Pd [Fm3̄m], (001) plane strained biaxially by -2%
functional: DFT-PBE
volume per atom: 15.3 Å³/atom
experiment: unstrained Pd (Fm-3m): volume 14.71 Å³/atom (diffraction)

Sr₂Cu₃InO₇ [Pmmm], +1% [001] uniaxial strain
functional: DFT-PBE
d_max from In to its first coordination shell: 2.360 Å
average strain perpendicular to the loading direction: -0.203 %

AuBiCl₄ [C2/m]
functional: r2SCAN+D3(BJ)
computed energy gap: 1.37 eV

CdTiCo₆C₂ [P4/mmm]
functional: DFT-PBE
remark: doubtful: it includes the strain energy of another functional's geometry
formation energy from the elements: -0.11 eV atom⁻¹

HfGeO4 [I41md], on the lattice of HfSnO4
functional: DFT-HSE06
computed lowest direct bandgap: 2.556 eV

RbLiTa2O6 [Pmm2], +2% uniaxial strain along [100]
functional: HSE06@PBE
computed lowest direct bandgap: 4.086 eV

Fe2Pt3Mn3 [P4mm]
functional: MACE-MPA-0 (machine-learned potential)
formation energy from the elements: -0.10 eV atom⁻¹

ScLuO₃ [I4/mcm]
functional: DFT-r2SCAN
remark: doubtful: it includes the strain energy of another functional's geometry
formation energy from the elements: -3.10 eV atom⁻¹

HfZr₂NbN₄ [Cmmm], under biaxial strain of +2.25% in the (001) plane, other dimensions fixed
functional: PET-OMAD-S (machine-learned potential)
strain energy per atom: 20.79 meV atom⁻¹
average in-plane stress (tensile positive): 12.17 GPa

ZrHfO₄ [P4̄m2], pressure: 12 GPa
functional: PW91
conduction-band effective mass: 0.81 mₑ

LuTaO₄ [I4̄m2]
functional: DFT-PBE
remark: doubtful
conduction-band effective mass: 0.49 mₑ

GaSb [I4̄m2], -0.75% [110] uniaxial strain
functional: RPBE
volume per atom: 25.4 Å³/atom

MoRe₂O₉ [P4/mmm], (100) plane strained biaxially by +2%
functional: DFT-r2SCAN
remark: doubtful
density of states within about 0.4 eV of the Fermi energy: 0.177 states/eV per atom

VNbCN [P3m1], (0001) plane strained biaxially by +1.5%
functional: PET-OMat-S (machine-learned potential)
volume per atom: 10.2 Å³/atom

zinc-blende AlP [F-43m], -0.75% uniaxial strain along [001]
functional: BLYP+D3(BJ)
computed energy gap: 1.74 eV
experiment: unstrained AlP (F-43m): band gap 2.5 eV (4 K, excitonic edge of the indirect gap)

Cd₂SSe [R3m], under biaxial strain of +1.5% in the (0001) plane, other dimensions fixed
functional: SevenNet-0+D3(BJ) (machine-learned potential)
lowest q = 0 optical phonon frequency ν_opt (minus sign if imaginary): 39.71 1/cm

Gd₂SiWO₈ [I4̄], pressure: 2 GPa
functional: DFT-PBEsol
volume per atom: 11.7 Å³/atom

MoCoSi [F4̄3m]
functional: PET-OMat-S (machine-learned potential)
lowest q = 0 optical phonon frequency ν_opt (minus sign if imaginary): 256.7 1/cm

CuAlSiSe₄ [Aem2]
functional: DFT (LDA)
remark: doubtful: it includes the strain energy of another functional's geometry
formation energy from the elements: -0.41 eV atom⁻¹

NaFeSn₂O₆ [C2/c], (001) plane strained biaxially by +1.6%
functional: DFT-PBEsol
remark: not the ground state
total magnetic moment per atom: 0.50 μB per atom

orthorhombic tridymite (SiO2) [C2221], -1% biaxial strain in the (001) plane
functional: Tersoff (force field)
strain energy per atom: 1.386 meV atom⁻¹
average in-plane stress (tensile positive): -1.413 GPa

Rh [Fm3̄m]
functional: DFT-PBEsol
density of states within about 0.2 eV of the Fermi energy: 1.354 states/eV per atom
average Fermi velocity: 5.901 10⁵ m/s

MnCu₃ [Cmmm], +1.5% [010] uniaxial strain
functional: DFT (LDA)
remark: not the ground state
density of states within about 0.2 eV of the Fermi energy: 0.515 states/eV per atom
average Fermi velocity: 3.979 10⁵ m/s
near-EF spin polarization: -26.02 %
largest atomic spin magnetic moment: 3.097 Bohr magnetons

PbTaO₃ [Pm3̄m]
functional: DFT-r2SCAN
volume per atom: 13.3 Å³/atom